Simulation summary

Ti2CB (P-3m1, trigonal) / DFT-LDA / volume: 10.4 Å³/atom
BaAgSn (Imm2, orthorhombic) / PET-OMat-S (machine-learned potential) / volume: 31.0 Å³/atom
Co2HfSi2 (I4/mmm, tetragonal), +3% biaxial strain in the (100) plane / PET-MAD-S 1.6 (machine-learned potential) / volume: 13.5 Å³/atom
PbSnSeTe (P2_1/m, monoclinic) / SOGGA11 / volume: 29.3 Å³/atom
ZrWFe2 (P4/mmm, tetragonal) / rMS-RPBEl / volume: 14.7 Å³/atom
CdZnPb2Bi4 (I-4, tetragonal) / DFT-LDA / volume: 35.3 Å³/atom
BaAg2SiSe4 (I-42m, tetragonal) / PET-OMat-S+D3(BJ) (machine-learned potential) / volume: 25.6 Å³/atom
Ba2Rh (Fm-3m, cubic) / optB88-vdW / volume: 33.5 Å³/atom
Zr3NiAgCuAl3 (P-6, hexagonal) / vdW-DF2 / volume: 18.1 Å³/atom
ZnScIrPt (F-43m, cubic) / SCAN+rVV10 / volume: 14.8 Å³/atom
NaCl-type LaO, -3% biaxial strain in the (001) plane / rVV10 / volume: 16.8 Å³/atom
GaAlN2 (R-3m, rhombohedral), +2.4% uniaxial strain along [11-20] / DFT (r2SCAN) / volume: 9.0 Å³/atom
Ga4AlAsSb4 (R3m, rhombohedral) / AM05 / volume: 27.7 Å³/atom
Fr2CuAgTiS4 (C222, orthorhombic) / r²SCAN+D3(BJ)-ATM / volume: 26.9 Å³/atom
ScAg4Al (F-43m, cubic) / DFT (r2SCAN) / volume: 18.5 Å³/atom
Mg2La2Pd (I4/mmm) / hybrid DFT (HSE06) / volume: 27.5 Å³/atom
YCd2NbO6 (R3, rhombohedral) / SevenNet-l3i5+D3(BJ) (machine-learned potential) / volume: 13.5 Å³/atom
BeAgVO4 (I-4, tetragonal) / PET-OMat-S (machine-learned potential) / volume: 13.5 Å³/atom
Cs2RbKCl4 (P2/m, monoclinic) / r²SCAN+D3(BJ) / volume: 37.2 Å³/atom
TiCuZnAl (Pmmm, orthorhombic) / hybrid DFT (HSE06) (remark: doubtful: it relaxed to a cell whose proportions differ from the given one's by over 8%) / volume: 14.5 Å³/atom
Zr3CN (R32, rhombohedral) / DFT (r2SCAN) / volume: 15.0 Å³/atom
CuGa7 (Fm-3m, cubic) / DFT-LDA / volume: 16.1 Å³/atom
Ni2Te (Cmcm, orthorhombic) / rVV10 / volume: 18.2 Å³/atom
Ba2LuVO6 (Fm-3m, cubic) / PET-OMAD-S (machine-learned potential) / volume: 13.6 Å³/atom
AlSb, -2% uniaxial strain along [111] / DFT (PBEsol) / volume: 29.0 Å³/atom; vs measured: unstrained AlSb (F-43m): volume = 28.86 Å³/atom (diffraction)
Zr6Ga2P (P-62m, hexagonal) / r²SCAN+D3(BJ) / volume: 19.7 Å³/atom
Ta3WN4 (P-6m2, hexagonal) / DFT (PBEsol) / volume: 10.5 Å³/atom
Mg3CuO4 (Pm-3m) / SevenNet-l3i5 (machine-learned potential) / volume: 9.6 Å³/atom
Hg4Se3Te (R3m), +1.2% biaxial strain in the (11-20) plane / DFT (r2SCAN) / volume: 31.4 Å³/atom
Sn2F3I (Cmcm, orthorhombic) / DFT (PBEsol) / volume: 21.9 Å³/atom; vs measured: volume = 22.97 Å³/atom (diffraction)
MoRu2Ni (P-6m2, hexagonal), at 3 GPa / SevenNet-l3i5 (machine-learned potential) / volume: 13.6 Å³/atom
HfSiGe2O8 (C2/m, monoclinic) / DFT (r2SCAN) / volume: 9.7 Å³/atom